{"formula": "InAlBP₃", "sg": "P3m1, #156", "xc": "HSE06", "theoretical minimum vertical band gap [eV]": 0.893}
{"formula": "ScAsTe", "sg": "Pnma", "xc": "MS1", "theoretical minimum vertical band gap [eV]": 0.304}
{"formula": "ZnTe", "sg": "P6422", "case": "(11-20) surface, 7.1 Å film", "xc": "HSE06", "theoretical minimum vertical band gap [eV]": 1.327, "expt.": "bulk ZnTe (F-43m): band gap = 2.26 eV"}
{"formula": "Mg₆SSe₅(0 1 0)", "sg": "C2/m, #12", "case": "11.5 Å film", "xc": "HSEsol", "theoretical minimum vertical band gap [eV]": 2.095}